Computed values

formula & symmetry & case & measured & method & remark & calculated band gap E$_g$ [eV] \\
\hline
MnFeNi$_2$ & Pmmm, no. 47 & biaxially strained by -1% in the (001) plane & - & PBEsol & - & 0.0 \\
Cs$_2$LiBiBr$_6$ & Fm$\bar{3}$m, no. 225 & uniaxially strained by +0.5% along [111] & - & PBE0@PBE & - & 4.4 \\
demicheleite-(Br) (BiSBr) & - & uniaxially strained by +0.75% along [010] & unstrained BiSBr (Pnma): band gap 1.95 eV (experimental value quoted from Springer Materials) & PBE0@PBE & - & 3.2 \\
AlBNP & P-6m2 & +3% uniaxial strain along [11-20] & - & RPBE+D3 & - & 0.3 \\
BaSrZr$_2$S$_6$ & P$\bar{6}$m2, no. 187 & pressure: 4 GPa & - & PBE & - & 0.0 \\
SrAgBi & P6$_3$/mmc, no. 194 & - & - & PW91 & - & 0.0 \\
Ga2AlN3 & P3m1 & -1% biaxial strain in the (11-20) plane & Ga2AlN3 (alloy, P63mc): band gap 4.09 eV (film, photoluminescence peak) & PBEsol & - & 2.5 \\
Zr$_3$HfO$_8$ & Amm2, no. 38 & - & - & SCAN & - & 4.7 \\
cubic ScN & - & - & band gap 0.9 eV & WC & - & 0.0 \\
BP & Fmm2, no. 42 & - & BP (F-43m): band gap 2.2 eV (powder, optical spectroscopy) & GFN1-xTB (tight binding) & - & 0.4 \\
PbMgSe$_2$ & P3m1, no. 156 & pressure: 2 GPa & - & HSE06@PBE & - & 1.5 \\
SnPbSiO6 & P2 & - & - & LDA & - & 1.6 \\
Cd2MgSe3 & P3m1 & +4.5% uniaxial strain along [1-100] & - & r2SCAN0 & - & 2.8 \\
Nb2O5 & Pmm2 & +3% biaxial strain in the (001) plane & unstrained Nb2O5 (amorphous): band gap 3.4 eV & HSE06@PBE & - & 3.1 \\
HfN & P6$_3$/mmc, no. 194 & P63/mmc starting geometry & HfN (Fm-3m): band gap 0 eV (a metal, no gap) & r2SCAN+rVV10 & - & 0.0 \\
TaNbC$_2$ & C2/m, no. 12 & C2/m configuration & - & revPBE & - & 0.0 \\
PbSn & F222 & -0.5% biaxial strain in the (100) plane & - & LDA & - & 0.0 \\
BaGa2HfO6 & I-42m & - & - & PBE0@PBE & - & 5.1 \\
K$_2$Hg$_2$BiSb & P$\bar{6}$m2, no. 187 & - & - & PBE+D3 & doubtful: it relaxed to a cell whose proportions differ from the given one's by over 8% & 0.0 \\
La$_2$ScAlO$_6$ & C2/m, no. 12 & biaxially strained by +3% in the (100) plane & - & revPBE & - & 3.7 \\
HfSiO$_4$ & I$\bar{4}$m2, no. 119 & biaxially strained by +1.5% in the (001) plane & unstrained HfSiO4 (amorphous): band gap 6.0 eV & HSE06@PBE & - & 6.0 \\
B$_2$SbAs & P$\bar{4}$m2, no. 115 & - & - & HSE06 & - & 1.4 \\
Pb3HfTi2O9 & Cmmm & - & - & PBE & - & 2.1 \\
rutile-type ZrO$_2$ & - & biaxially strained by +2.4% in the (100) plane & ZrO2 (phase not stated): band gap 5.8 eV (gate oxide) & HSE06@PBE & - & 5.4 \\